At the GGA-PBEsol level, rhombohedral BiAs [No. 160] (remark: without LO-TO splitting) shows a top optical phonon of 142 cm-1.

At the GGA-PBE level, tetragonal AlGa$_{2}$As$_{2}$Sb [No. 119] (+1% biaxial strain in the (001) plane) (remark: without LO-TO splitting) shows a top optical phonon of 339 cm-1.

At the GGA-PBE level, a 2D sheet of GeSe (+3% biaxial strain in its plane) (remark: without LO-TO splitting) shows a top optical phonon of 235 cm-1.

According to GGA-PBEsol, trigonal Al$_{2}$GaSb$_{3}$ [No. 156] (at 2 GPa) (remark: without LO-TO splitting) has a top optical phonon of 335 cm-1.

According to GGA-PBE, TiMoN2 [P-3m1] (remark: without LO-TO splitting) has a top optical phonon of 593 cm-1.

According to GFN1-xTB (tight binding), trigonal AlB$_{3}$N$_{2}$P$_{2}$ [No. 156] (remark: without LO-TO splitting) has a top optical phonon of 1097 cm-1.

According to GGA-PBE, orthorhombic AgMo [No. 65] (+2% uniaxial strain along [001]) (remark: without LO-TO splitting) has a top optical phonon of 189 cm-1.

At the vdW-DF level, NaAuTe [P63/mmc] (remark: without LO-TO splitting) shows a top optical phonon of 166 cm-1.

At the rVV10 level, trigonal Ge$_{2}$Au$_{2}$Te$_{5}$ [No. 164] (remark: without LO-TO splitting) shows a top optical phonon of 141 cm-1.

According to PET-MAD-S 1.6 (machine-learned potential), ThO2 [Fm-3m] (+1.8% shear strain between [001] and [110]) (remark: without LO-TO splitting) has a top optical phonon of 446 cm-1. As measured, unstrained ThO2 (Fm-3m) has a highest zone-centre phonon of 465.7 cm⁻¹ (Raman).

At the MACE-MPA-0 (machine-learned potential) level, trigonal ZnCd$_{2}$CuO$_{4}$ [No. 156] (remark: without LO-TO splitting) shows a top optical phonon of 494 cm-1.

According to PET-OMAD-S+D3(BJ) (machine-learned potential), Hf3SSe5 [P3m1] (at 1 GPa) (remark: without LO-TO splitting) has a top optical phonon of 314 cm-1.

At the PET-OMat-S (machine-learned potential) level, trigonal PdNa$_{2}$GeO$_{4}$ [No. 164] (remark: without LO-TO splitting) shows a top optical phonon of 502 cm-1.

At the GGA-PBE level, rhombohedral Bi (remark: without LO-TO splitting) shows a top optical phonon of 101 cm-1. Measurements on it find a highest zone-centre phonon of 90 cm⁻¹ (rhombohedral, single crystal, 300 K, Raman scattering).

At the MACE-MPA-0 (machine-learned potential) level, rhombohedral ScLaB$_{6}$C$_{6}$ [No. 160] (remark: without LO-TO splitting) shows a top optical phonon of 1168 cm-1.

At the MACE-MPA-0 (machine-learned potential) level, trigonal Zn$_{2}$MgSe$_{3}$ [No. 156] (remark: without LO-TO splitting) shows a top optical phonon of 300 cm-1.

At the PET-OMAD-S (machine-learned potential) level, monoclinic Al$_{6}$CuRu$_{2}$ [No. 12] (remark: without LO-TO splitting) shows a top optical phonon of 426 cm-1.

At the PBE+D3(BJ) level, orthorhombic MgCdBr$_{2}$I$_{2}$ [No. 25] (remark: without LO-TO splitting) shows a top optical phonon of 312 cm-1.

According to GFN1-xTB (tight binding), α-Ti [No. 194] (+0.8% biaxial strain in the (0001) plane) (remark: without LO-TO splitting) has a top optical phonon of 306 cm-1.

At the r²SCAN level, Al2AsSb [Pmn21] (remark: without LO-TO splitting) shows a top optical phonon of 368 cm-1.

According to GFN1-xTB (tight binding), Ge5Si3 [P3m1] (-1.2% uniaxial strain along [0001]) (remark: without LO-TO splitting) has a top optical phonon of 432 cm-1.

According to GFN1-xTB (tight binding), a 2D sheet of WSSe (+1.6% biaxial strain in its plane) (remark: without LO-TO splitting) has a top optical phonon of 414 cm-1.

According to Stillinger-Weber (force field), a 2D sheet of WTe$_{2}$ (+0.8% uniaxial strain in its plane, at right angles to a shortest lattice vector) (remark: without LO-TO splitting) has a top optical phonon of 264 cm-1.

At the PET-OMat-S (machine-learned potential) level, Pt3N [P6322] (remark: without LO-TO splitting) shows a top optical phonon of 368 cm-1.

At the GGA-PBEsol level, Nb2S5 [Pbam] (remark: without LO-TO splitting) shows a top optical phonon of 484 cm-1.

According to GGA-PBEsol, MgAs2O6 [P42/mnm] (remark: without LO-TO splitting) has a top optical phonon of 820 cm-1.

According to GGA-PBEsol, rock-salt HfB [No. 225] (remark: without LO-TO splitting) has a top optical phonon of 473 cm-1.

According to GGA-PBEsol, tetragonal FeLiP [No. 129] (+3% uniaxial strain along [001], other dimensions held) (remark: without LO-TO splitting) has a top optical phonon of 418 cm-1.

At the GGA-PBEsol level, rhombohedral Sc$_{4}$Y$_{3}$N$_{7}$ [No. 166] (R-3m order with 43% unlike pairs) (remark: without LO-TO splitting) shows a top optical phonon of 603 cm-1.

According to PET-OMat-S (machine-learned potential), tetragonal TaRb$_{3}$Se$_{4}$ [No. 121] (remark: without LO-TO splitting) has a top optical phonon of 265 cm-1.

According to GGA-PBEsol, monoclinic TaLaO$_{4}$ [No. 13] (-0.5% uniaxial strain along [001]) (remark: without LO-TO splitting) has a top optical phonon of 778 cm-1. Measurements on unstrained TaLaO4 (P21/c) find a highest zone-centre phonon of 832 cm⁻¹ (polycrystal, 97.5% dense, infrared reflectivity fit).

At the DFT-LDA level, monoclinic SnSiO$_{4}$ [No. 7] (remark: without LO-TO splitting) shows a top optical phonon of 1073 cm-1.